[BKS (force field)] α-cristobalite silicon dioxide, +1% uniaxial strain along [110]: volume per atom = 13 Å³/atom; vs experiment: unstrained SiO2 (P41212): volume = 14.27 Å³/atom (296 K, diffraction)
[PET-OMAD-S (machine-learned potential)] MgO (space group Pm-3n): volume per atom = 15 Å³/atom; vs experiment: MgO (Fm-3m): volume = 9.35 Å³/atom (300 K, diffraction)